Task: estimate the MS-PBEl result for ZrIrNiSi2 (space group I-4m2) (on the lattice of ZrCoNiSi2).
Answer: calculated band gap 0.00 eV

Q: What does PBEsol+D3(BJ) give for cubic magnesium silicide (-1.5% biaxial strain in the (110) plane)?
A: The calculated band gap is 0.00 eV.
In the lab, unstrained Mg2Si (cubic, Fm-3m) shows a band gap of 0.77 eV.

Q: What does B3LYP give for PbCd2SSe2 (space group P-3m1)?
A: The calculated band gap is 1.15 eV.

Q: What does DFT-HSE06 give for Ta8In (space group I4/mmm) (on the lattice of Ta8Al)?
A: The calculated band gap is 0.00 eV.

Task: estimate the DFT-HSE06 result for NaLa2TaO6 (space group P21/c) (+2.25% shear strain between [010] and [100]).
Answer: calculated band gap 5.73 eV

Q: What does DFT-PBEsol give for NiMnCr4Se8 (space group F-43m) (remark: doubtful)?
A: The calculated band gap is 0.00 eV.

Task: estimate the HSE12s result for Nb2B (space group R3m).
Answer: calculated band gap 0.00 eV

Task: estimate the vdW-DF3-opt2 result for YPd5Te (space group P4/mmm).
Answer: calculated band gap 0.00 eV

Task: estimate the LC-ωPBE result for Mg2ZnN2 (space group I4/mmm) (at 16 GPa).
Answer: calculated band gap 5.94 eV

Q: What does DFT-HSE06 give for AgSn2 (space group Pnnm)?
A: The calculated band gap is 0.00 eV.

Task: estimate the vdW-DF-C09 result for MgHgO2 (space group R-3m) (+2.4% uniaxial strain along [0001], other dimensions held).
Answer: calculated band gap 1.37 eV

Q: What does r2SCAN+D3(BJ) give for TiPt2Se3Te3 (space group P3m1) (on the lattice of HfPt2Se3Te3)?
A: The calculated band gap is 0.00 eV.

Q: What does DFT-HSE06 give for Ni2CuGa3 (space group P-3m1)?
A: The calculated band gap is 0.00 eV.

Task: estimate the DFT-HSE06 result for Y5Pb2O12 (space group C2/m).
Answer: calculated band gap 0.00 eV

Task: estimate the HISS+SOC result for Cu2ZrS3 (space group C2/m).
Answer: calculated band gap 1.89 eV

Task: estimate the HSE06+D3(BJ) result for Na2Bi2O2SSe (space group P4mm).
Answer: calculated band gap 1.71 eV

Q: What does DFT-HSE06 give for BaHfV2O8 (space group P-3m1) (+2% biaxial strain in the (10-10) plane)?
A: The calculated band gap is 4.54 eV.

Q: What does HISS give for europium oxychloride (EuOCl) (space group R-3m) (remark: doubtful)?
A: The calculated band gap is 4.54 eV.

Q: What does DD-r2SCANH give for B2CSe (space group I-42d) (on the lattice of B2CS)?
A: The calculated band gap is 1.67 eV.

Q: What does rVV10 give for AlAsGeSe (space group P3m1)?
A: The calculated band gap is 0.42 eV.

Task: estimate the MS2 result for InAl2NP2 (space group I-4m2).
Answer: calculated band gap 0.60 eV

Task: estimate the DFT-PBEsol result for InAl2N3 (space group P-3m1) (-0.8% uniaxial strain along [11-20]).
Answer: calculated band gap 2.47 eV

Q: What does GAM give for zinc cyanamide (ZnCN2) (space group I-42d)?
A: The calculated band gap is 3.62 eV.
In experiments on ZnCN2 (I-42d), the band gap is 4.32 eV (indirect gap).

Q: What does DFT-HSE06 give for CdNi2Si2 (space group I4/mmm)?
A: The calculated band gap is 0.00 eV.